When substitutional F on the O site (site 1 of 2) in Mg2SiO4 (space group P-3m1) (site fraction 1/24) is calculated with r2SCAN+D4, the calculated widest gap near the Fermi level is 3.135 eV and the calculated gap between filled and empty levels is 1.571 eV. Measurements on undoped Mg2SiO4 (forsterite, Pnma) find a band gap of 8.7 eV (300 K, normal-incidence specular reflectance).
We ran DFT-r2SCAN on substitutional W on the I site in LiIO3 (space group P3) (site fraction 1/6) and found that its calculated widest gap near the Fermi level is 3.646 eV and its calculated gap between filled and empty levels is 0.000 eV. Experiment gives undoped LiIO3 (P63) a band gap of 4.0 eV (room-temperature experimental gap).
When a neutral vacant B site in LiBGeO4 (space group I-4) (35-atom supercell) is calculated with mBJ, the calculated widest gap near the Fermi level is 2.789 eV and the calculated gap between filled and empty levels is 2.016 eV.
We ran HSEsol on a neutral vacant O site (site 1 of 3) in ordered Sn0.75Ge0.25O2 (space group Cmmm) (48-atom supercell) and found that its calculated widest gap near the Fermi level is 2.174 eV and its calculated gap between filled and empty levels is 2.174 eV.
When a neutral P-on-N antisite in Ga4NP3 (space group P-4m2) (32-atom cell) is calculated with DFT (LDA), the calculated widest gap near the Fermi level is 0.595 eV and the calculated gap between filled and empty levels is 0.595 eV.
We ran WC on substitutional Sb on the Sn site in SnMgO2 (space group P21/m) (site fraction 1/8) (remark: doubtful: the moment doesn't fit the electron count, so bands are partly filled on this k-mesh) and found that its calculated widest gap near the Fermi level is 1.289 eV and its calculated gap between filled and empty levels is 0.000 eV.
When Cd2ZnSe3 (space group P3m1) is calculated with AM05, the calculated widest gap near the Fermi level is 0.684 eV and the calculated gap between filled and empty levels is 0.684 eV. Measurements on Cd2ZnSe3 (alloy, P63mc) find a band gap of 1.99 eV (295 K, photoluminescence).
When substitutional Nb on the Ta site in β-TaNO (site fraction 1/8) is calculated with AM05+U, the calculated widest gap near the Fermi level is 1.778 eV and the calculated gap between filled and empty levels is 1.778 eV. Experimentally, undoped TaNO (P21/c) has a band gap of 2.5 eV.
When substitutional As on the S site in Zr3S2Se4 (space group P-3m1) (site fraction 1/8) is calculated with r2SCAN+D3(BJ), the calculated widest gap near the Fermi level is 0.328 eV and the calculated gap between filled and empty levels is 0.000 eV.
When mawbyite (H2PbFe2As2O10) is calculated with DFT-HSE06 (remark: not the ground state), the calculated widest gap near the Fermi level is 3.026 eV, the calculated gap between filled and empty levels is 3.026 eV and the largest spin moment on one atom is 4.070 μB.
When MoSSe (space group P-6m2) is calculated with PBE+D3(BJ), the calculated widest gap near the Fermi level is 0.677 eV and the calculated gap between filled and empty levels is 0.677 eV. Experiment gives MoSSe (P3m1) a band gap of 1.96 eV (film, 1 layer, 13 K, scanning tunnelling spectroscopy).
We ran WC on substitutional K on the Ba site in ordered Ba0.5Sr0.5F2 (space group R-3m) (site fraction 1/4) and found that its calculated widest gap near the Fermi level is 6.710 eV and its calculated gap between filled and empty levels is 0.000 eV.
When substitutional O on the N site in GeSi2N4 (space group I-42d) (site fraction 1/16) is calculated with HSE06@PBE, the calculated widest gap near the Fermi level is 1.666 eV, the calculated gap between filled and empty levels is 1.078 eV, the net spin moment of the cell is 0.982 μB and the largest spin moment on one atom is 0.218 μB.
We ran B3LYP on a sheet of SnBi2Te4 and found that its calculated widest gap near the Fermi level is 1.450 eV and its calculated gap between filled and empty levels is 1.450 eV.
We ran HSE03 on a neutral Yb vacancy in NaYbS2 (space group R-3m) (28-atom cell) (remark: 4f levels left out; 4f moments left out) and found that its calculated widest gap near the Fermi level is 2.739 eV, its calculated gap between filled and empty levels is 0.000 eV, its net spin moment of the cell is 2.999 μB and its largest spin moment on one atom is 0.278 μB. When undoped NaYbS2 (R-3m) is measured, the band gap is 2.7 eV (optical absorption).
We ran BLYP on MnSe (space group C2/m) (+2% biaxial strain in the (11-20) plane) and found that its calculated widest gap near the Fermi level is 0.504 eV and its calculated gap between filled and empty levels is 0.504 eV. In experiments on unstrained MnSe (NaCl type, Fm-3m), the band gap is 2.5 eV.
When a neutral C vacancy in Ge2CO2 (space group I-4m2) (25-atom cell) is calculated with HSE06@PBE, the calculated widest gap near the Fermi level is 2.546 eV and the calculated gap between filled and empty levels is 2.546 eV.
When ScAgO2 (space group P63/mmc) is calculated with DFT-HSE06, the calculated widest gap near the Fermi level is 3.551 eV and the calculated gap between filled and empty levels is 3.551 eV. Experiment gives ScAgO2 (R-3m) an optical gap of 3.8 eV (powder, diffuse reflectance).
We ran HSEsol on Ge3SiO8 (space group P2/m) and found that its calculated widest gap near the Fermi level is 3.727 eV and its calculated gap between filled and empty levels is 3.727 eV.
We ran PBE0 on InGa3As4 (space group Amm2) and found that its calculated widest gap near the Fermi level is 1.400 eV and its calculated gap between filled and empty levels is 1.400 eV. As measured, In0.25Ga0.75As (alloy, F-43m) has a band gap of 1.18 eV (film, strained on GaAs, optical measurement).
We ran DFT (LDA) on a neutral Br vacancy (4-fold site) in KSn2Br5 (space group I4/mcm) (32-atom cell) and found that its calculated widest gap near the Fermi level is 2.404 eV and its calculated gap between filled and empty levels is 0.000 eV.
When a neutral S self-interstitial in NaLuS2 (space group R-3m) (28-atom supercell) is calculated with PBE0@PBE, the calculated widest gap near the Fermi level is 4.085 eV and the calculated gap between filled and empty levels is 4.085 eV.
When substitutional Sb on the Te site (3-fold site) in CsGdCdTe3 (space group Cmcm) (site fraction 1/18) is calculated with B3LYP, the calculated widest gap near the Fermi level is 1.253 eV, the calculated gap between filled and empty levels is 0.781 eV, the net spin moment of the cell is 41 μB and the largest spin moment on one atom is 6.862 μB.
We ran HSE06@PBE on ordered Ga0.5Al0.5P0.75As0.25 (space group Amm2) and found that its calculated widest gap near the Fermi level is 2.007 eV and its calculated gap between filled and empty levels is 2.007 eV.
When ordered Hf0.75Zr0.25O2 (space group Amm2) is calculated with rSCAN, the calculated widest gap near the Fermi level is 4.952 eV and the calculated gap between filled and empty levels is 4.952 eV.
We ran HSE06+D3(BJ)-ATM on a neutral vacant Ge site (6-fold site) in Ge2SiN4 (space group R3m) (28-atom supercell) and found that its calculated widest gap near the Fermi level is 0.386 eV, its calculated gap between filled and empty levels is 0.171 eV, its net spin moment of the cell is 4 μB and its largest spin moment on one atom is 0.555 μB.
When Sc8InGaAl2N12 (space group P-1) is calculated with PBE0, the calculated widest gap near the Fermi level is 2.542 eV and the calculated gap between filled and empty levels is 2.542 eV.
When O substituting for F in RhF3 (space group R-3c) (4.17% O) is calculated with HSE06@PBE, the calculated widest gap near the Fermi level is 1.909 eV, the calculated gap between filled and empty levels is 1.909 eV, the net spin moment of the cell is 1 μB and the largest spin moment on one atom is 0.266 μB.
When ordered BaZr0.5Ti0.5O3 (space group Fm-3m) is calculated with DFT-HSE06, the calculated widest gap near the Fermi level is 3.908 eV and the calculated gap between filled and empty levels is 3.908 eV. When BaZr0.5Ti0.5O3 (alloy, Pm-3m) is measured, the band gap is 3.3 eV (diffuse reflectance).
We ran DFT-PBEsol on an atomically thin sheet of ordered InSe0.75S0.25 and found that its calculated widest gap near the Fermi level is 1.739 eV and its calculated gap between filled and empty levels is 1.739 eV.
We ran DFT-PBE on substitutional F on the S site in a sheet of SnSSe (14.3% F substitution) and found that its calculated widest gap near the Fermi level is 0.984 eV and its calculated gap between filled and empty levels is 0.000 eV.
When sinoite (Si2N2O) is calculated with LAK, the calculated widest gap near the Fermi level is 5.577 eV and the calculated gap between filled and empty levels is 5.577 eV.